Simulation summary

[DFT-HSE06] α-lanthanum metaborate: calculated largest energy gap near the Fermi level = 7.339 eV, calculated HOMO-LUMO gap = 7.339 eV
[DFT-HSE06] orthorhombic barium disilicide, silicon-site iron (Fe_Si) (site 1 of 3), site fraction 1/32: calculated largest energy gap near the Fermi level = 0.650 eV, calculated HOMO-LUMO gap = 0.650 eV, net spin magnetic moment per cell = 4 μB, highest spin magnetic moment among all atomic sites = 3.320 μB; vs lab value: undoped BaSi2 (Pnma): band gap = 1.24 eV (diffuse reflectance)